hybrid DFT (HSE06) gives Ce2ZrO6 in P-3m1, no. 164 (+1.6% (0001) biaxial strain, out-of-plane dimension fixed) a theoretical bandgap energy of 3.16 eV. DFT-PBE gives In2NAs in Pmm2, no. 25 a theoretical bandgap energy of 0.00 eV. AM05 predicts that Sr2ZrO4 in Pbam, no. 55 has a theoretical bandgap energy of 3.51 eV. hybrid DFT (HSE06) predicts that SnNiPF in P4/mmm (at 4 GPa) has a theoretical bandgap energy of 0.00 eV. DFT-PBE gives GaYSb2 in P3m1 a theoretical bandgap energy of 0.18 eV. SCAN predicts that Ti2Ag in I4/mmm, no. 139 (at 1.5 GPa) has a theoretical bandgap energy of 0.00 eV. DFT (r2SCAN) predicts that ordered In0.5Ga0.25Al0.25Sb in Fmm2, no. 42 has a theoretical bandgap energy of 0.27 eV. DFT-PBEsol gives cubic perovskite CsCdF3 in Pm-3m, no. 221 (-2.4% (001) biaxial strain) a theoretical bandgap energy of 3.10 eV. In experiments on MgZnO2 (alloy, P63mc), the band gap is 4.5 eV (film). hybrid DFT (HSE06) gives MgZnO2 in Cm a theoretical bandgap energy of 3.55 eV. DFT-PBEsol gives Hf4WC5 in R-3m, no. 166 (ε_[0001] = +2.4%, uniaxial) a theoretical bandgap energy of 0.00 eV. DFT-PBEsol predicts that Sc2AlGa3N6 in Cm, no. 8 (at 3 GPa) has a theoretical bandgap energy of 1.68 eV. HSE06+D3(BJ)-ATM gives Cd5HgS6 in P3m1, no. 156 a theoretical bandgap energy of 1.70 eV. HSEsol gives a sheet of AuBr (+3% uniaxial strain in its plane, at right angles to a shortest lattice vector) a theoretical bandgap energy of 3.02 eV. As measured, SnTe (Fm-3m) has a band gap of 0.3 eV (rock-salt, 0 K, direct). hybrid DFT (HSE06) gives cubic SnTe a theoretical bandgap energy of 0.25 eV. As measured, unstrained TiSe2 (1T, normal state (1x1x1), P-3m1) has a band gap of 0.07 eV (300 K, earlier equilibrium experiments). DFT (r2SCAN) predicts that TiSe2 in P42/nmc, no. 137 (in the ZrSe2 lattice) (remark: doubtful: the gap is so narrow that the bands may be crossed or inverted) has a theoretical bandgap energy of 0.13 eV. DFT (r2SCAN) predicts that MgSc6HfO12 in C2, no. 5 has a theoretical bandgap energy of 4.35 eV. Experiment gives SiC (24R, R3m) at ambient pressure a band gap of 2.73 eV (indirect, exciton energy gap (exciton binding energy not added), low temperature, optical absorption and luminescence). DFT (r2SCAN) predicts that 24R-SiC (at 3 GPa) has a theoretical bandgap energy of 2.09 eV. GW (G0W0 from PBE) gives GeSiO4 in Cmmm a theoretical bandgap energy of 5.37 eV. In experiments on InGaO3 (β-Ga2O3 type, C2/m), the band gap is 3.3 eV (approximate). PBE0@PBE gives InGaO3 in R-3, no. 148 a theoretical bandgap energy of 3.68 eV. rev-vdW-DF2 predicts that In2PBr in P-6m2, no. 187 has a theoretical bandgap energy of 0.56 eV. AM05 gives In2AlN3 in P3m1, no. 156 (+2% (0001) biaxial strain) a theoretical bandgap energy of 0.38 eV. Experiment gives InAs0.5Sb0.5 (alloy, zinc blende, F-43m) a band gap of 0.11 eV (film, 5 K, magneto-infrared transmission). DFT-PBEsol predicts that ordered InAs0.5Sb0.5 in C222, no. 21 (uniaxially strained by -1.5% along [100], zero transverse strain) has a theoretical bandgap energy of 0.00 eV. DFT-PBEsol predicts that B2NP in R3m (-0.8% biaxial strain in the (11-20) plane) has a theoretical bandgap energy of 0.00 eV. PBE0@PBE predicts that a sheet of Sb2Ge3O9 (+1% uniaxial strain in its plane, at right angles to a shortest lattice vector) has a theoretical bandgap energy of 6.32 eV. Experiment gives unstrained HfS0.4Se1.6 (alloy, CdI2-type layered hexagonal, P-3m1) a band gap of 1.35 eV (300 K, optical absorption). HSE06@PBE gives ordered HfS0.4Se1.6 in P-3m1, no. 164 (+1.5% (0001) biaxial strain) a theoretical bandgap energy of 1.22 eV. PBE0@PBE predicts that ordered Sn0.5Ge0.5N in Ima2, no. 46 (-0.75% (001) biaxial strain) has a theoretical bandgap energy of 1.83 eV. rVV10 gives AuAlSe2 in Pmn21, no. 31 (ε_[100] = +1.2%, uniaxial) (remark: doubtful: the k-points may have missed a band edge, or a crossing of bands) a theoretical bandgap energy of 0.33 eV. In the lab, Mg0.25Zn0.75O (alloy, wurtzite, P63mc) shows a band gap of 3.8 eV (film, 300 K, optical absorption). HSE06@PBE predicts that ordered Mg0.25Zn0.75O in P3m1, no. 156 has a theoretical bandgap energy of 2.99 eV. PBEsol+D3(BJ) predicts that Hg2SbBr in P3m1, no. 156 has a theoretical bandgap energy of 0.00 eV. HSE06@PBE predicts that ordered In0.25Al0.5Ga0.25P0.25As0.75 in Pm, no. 6 (+1% (001) biaxial strain) has a theoretical bandgap energy of 1.77 eV. DFT (r2SCAN) predicts that IrNiCu2 in Pmm2, no. 25 has a theoretical bandgap energy of 0.00 eV. SCAN predicts that NbSn3S8 in Cmmm, no. 65 (at 1.5 GPa) has a theoretical bandgap energy of 0.00 eV.